First-principles data

MoNiIrSi₂ (Pbcm) / r2SCAN / net magnetic moment μ: 0.00 μB/atom
ScSiTe₃ (R3̄) / r2SCAN / ΔEf: -0.81 eV per atom
BiSnCl5 (P21/c) / r²SCAN+rVV10 / net magnetic moment μ: 0.00 μB/atom
BaAg₂Ge₂ (I4/mmm) / r2SCAN / cell volume per atom: 23.0 Å^3/atom [experiment: volume 22.42 Å³/atom (diffraction)]